L12 Ni3Co, +1.6% isotropic strain within the (001) plane by MEAM (force field) (remark: without LO-TO splitting) → maximum zone-center phonon frequency (no LO-TO splitting) 314 1/cm
cubic perovskite rubidium magnesium trichloride, -0.5% isotropic strain within the (110) plane by HSE06 (remark: without LO-TO splitting) → maximum zone-center phonon frequency (no LO-TO splitting) 260 1/cm
KAuSe2 [P4/mbm], -3% biaxial strain in the (100) plane by PBEsol → volume 26.2 Å³/atom; vs experiment: unstrained KAuSe2 (P4/mbm): volume 27.16 Å³/atom (diffraction)
Ti4AuSnC2 [P-6m2] by PET-OMAD-S (machine-learned potential) → VRH shear modulus G 69.05 GPa, VRH Young's modulus 178.9 GPa, C11 249.1 GPa, C12 92.80 GPa, C13 95.10 GPa, C33 249.3 GPa
cubic Be5Co [F-43m, No. 216] by RPA@r2SCAN → enthalpy of formation -0.15 eV/atom
trigonal Y2ZnGa3 [P3m1, No. 156] by r2SCAN+SOC → near-Fermi-level density of states (DOS, window half-width ≈ 0.2 eV) 0.469 states/eV per atom
cubic ZrGe (zirconium monogermanide) [F-43m, No. 216] by LDA → E − E(Fm-3m) 1135 meV per atom
ZrAl2 [P6/mmm], -4.5% uniaxial strain along [1-100] by AM05 (remark: doubtful) → strain energy per atom 23.54 meV per atom
trigonal Nb2C (niobium subcarbide) [P-3m1, No. 164] by mBEEF → volume 13.9 Å³/atom
orthorhombic ZrTiNi4Si4 [Cmmm, No. 65] by PBEsol → volume 13.1 Å³/atom
tetragonal strontium titanium oxide [I4/mcm, No. 140] by r²SCAN → mean high-frequency relative permittivity 5.645, long-wavelength refractive index n_∞ averaged over polarisation directions 2.376, double refraction (n_e − n_o) 0.003; vs experiment: SrTiO3 (cubic perovskite, Pm-3m): electronic permittivity 5.1 (single crystal, ellipsometry), refractive index 2.38 (at 633 nm, 298 K); SrTiO3 (phase not stated): size of the birefringence 0.001 (single crystal, 99% 18O-substituted, ferroelectric, approximate low-temperature maximum, zero field, rotating analyzer)
SC16 gallium(III) arsenide, +1.5% isotropic strain within the (111) plane by HISS → calculated E_g 0.20 eV; vs experiment: unstrained GaAs (zincblende, F-43m): band gap 1.43 eV